## BiSbSTe2, two-dimensional (2D) nanosheet, under an in-plane biaxial strain of +1%
PBE results
conduction band minimum below the vacuum level: 4.58 eV

## tetragonal ordered HgSe0.8Te0.2 (space group I-4m2)
Stillinger-Weber (force field) results
atomic volume: 29.2 Å^3/atom

## B2 AlNi (space group Pm-3m)
PBE results
atomic volume: 12.1 Å^3/atom
experiment: volume = 11.96 Å³/atom (diffraction)

## tetragonal NaAuCl2 (space group P4/mmm)
r²SCAN results
calculated E_gap: 0.00 eV